| Crystal | Symmetry | System | measured | Functional | Remark | ω_max(Γ) [1/cm] |
|---|---|---|---|---|---|---|
| HfTaC2 | P4/mmm | - | - | DFT (PBE) | without LO-TO splitting | 628 |
| In2Sc5N7 | I4/mmm, #139 | - | - | PET-OMat-S (machine-learned potential) | without LO-TO splitting | 611 |
| Zn5Mg2STe6 | R3m, #160 | - | - | SevenNet-0+D3(BJ) (machine-learned potential) | without LO-TO splitting | 291 |
| Y2Sc3N5 | I4/mmm, #139 | - | - | PET-OMAD-S (machine-learned potential) | without LO-TO splitting | 654 |
| In2NAs | P-4m2, #115 | - | - | PET-OMAD-S (machine-learned potential) | without LO-TO splitting | 411 |
| AlAuS2 | R3m, #160 | - | - | PET-OMat-S (machine-learned potential) | without LO-TO splitting | 427 |
| ordered Si0.5Sn0.5 | Pmma, #51 | uniaxial [010] strain of -3%, laterally clamped | - | MACE-MPA-0 (machine-learned potential) | without LO-TO splitting | 402 |
| Sn2CdMgO6 | R3, #146 | - | - | SevenNet-l3i5 (machine-learned potential) | without LO-TO splitting | 596 |
| 3R delafossite CuYO2 | - | +1% uniaxial deformation along [0001] | - | SevenNet-0 (machine-learned potential) | without LO-TO splitting | 677 |
| ZnPbSe2 | I4/mcm, #140 | - | - | DFT (PBE) | without LO-TO splitting | 210 |
| CrTiSb | P-62m, #189 | - | - | PET-OMat-S (machine-learned potential) | without LO-TO splitting | 281 |
| CdTe | P6_422, #181 | - | CdTe (F-43m): highest zone-centre phonon = 141 cm⁻¹ (Raman scattering) | DFT-LDA | without LO-TO splitting | 181 |